Computed values

formula & space group & case & theory & remark & result & measured \\
\hline
Ca3CuAl3Sn2 & P-62m & - & WC & - & ΔE_f -0.46 eV atom⁻¹ & - \\
KTlCu4Nb2S8 & Pm & under biaxial strain of +2% in the (100) plane, other dimensions fixed & DFT-r2SCAN & - & average nearest-neighbor distance 2.432 Å; shortest Nb nearest-neighbour distance 2.282 Å; d_max from Nb to its first coordination shell 2.333 Å & - \\
marcasite FeS2 & - & pressure: 2 GPa & PET-OMAD-S (machine-learned potential) & - & bulk modulus B 170 GPa & FeS2 (Pnnm): bulk modulus 146.5 GPa (powder, high-pressure X-ray diffraction) \\
CaGa4P4S & R3m & - & DFT-HSE06 & - & effective mass of electrons 0.18 m0 & - \\
LaYV2O8 & I-4 & -3% equibiaxial strain in (100) & DFT-r2SCAN & without LO-TO splitting & highest phonon wavenumber at q = 0 (without LO–TO splitting) 867 1/cm & - \\
Na2SrI4 & C2/m & - & DFT-PBEsol & doubtful & effective mass of electrons 0.60 m0 & - \\
Sc2GaAlN4 & C2/m & - & DFT-r2SCAN & - & lattice constant a 10.04 Å; b 3.080 Å; cell length c 5.335 Å; mass density 4.964 g/cm^3; average nearest-neighbor distance 2.128 Å; β angle of the conventional unit cell 100.3 deg & - \\
FrAgS & Cmcm & - & DFT-PBEsol & - & polycrystalline shear wave velocity 1.040 km/s; θ_D from elastic constants 104.2 K & - \\